compound  space group  system  method  result  experiment
Be2P2O7  C2/m, no. 12  -  r2SCAN+rVV10  total magnetic moment per atom 0.0 μ_B/atom  -
Sr2Zn2Br  P63/mmc, no. 194  -  PBEsol  V/N 28 Å^3/atom  -
MgScAlO4  R3m  -  r²SCAN  V/N 11 Å^3/atom  -
Cr2SnS4  P2/m  -  r²SCAN  largest atom-resolved magnetic moment 2.87 Bohr magnetons; Js 0.49 T; magnitude of the spin polarisation P at the Fermi energy 73 %; ferromagnetic stabilization energy relative to the lowest competing magnetic order 9 meV per magnetic atom  -
CaNiPt2Al2  Cmmm  -  r²SCAN  formation energy from the elements -0.9 eV atom⁻¹  -
LiNiAsH  P-6m2, no. 187  -  r²SCAN  formation energy from the elements -0.3 eV atom⁻¹  -
ThZr(CN2)N2  P-3m1, no. 164  -  r²SCAN  formation energy from the elements -1.3 eV atom⁻¹  -
CaZr3P4  R-3m, no. 166  -  PBEsol  ω_log 20.0 meV; λL (clean limit) 69 nm; coherence length ξ of the defect-free superconductor 1306 nm; λep⟨(ħω)²⟩ 247 meV²  -
Li2AuAlP2  Ibam, no. 72  -  r2SCAN+rVV10  calculated density 4.99 g cm⁻³; formation energy with respect to competing phases 124 meV/atom; atomization energy per atom 3.53 eV atom⁻¹  -
La2ZnGaI  P-6m2, no. 187  -  PBEsol  ρ(300 K) 126 μΩ-cm  -
beta-Mg3As2  -  -  r²SCAN  V/N 21 Å^3/atom  Mg3As2 (Pn-3m): volume 22.70 Å³/atom (diffraction)
LiSnF3  R3m, no. 160  -  r²SCAN  theoretical VBM–CBM gap 4.2 eV  -
Ca2MgPt3  R-3m  -  r²SCAN  V/N 19 Å^3/atom  -
Lu2FeN3  Immm  transition: Néel  r2SCAN fit to orders, mean field  mean-field Néel temperature T_N from energy mapping 1093 K  -
Au3Tl3P2  R-3m, no. 166  -  r2SCAN+rVV10  V/N 25 Å^3/atom  -
KLuSe2  R-3m, no. 166  -  HSE06  formation energy from the elements -1.9 eV atom⁻¹  -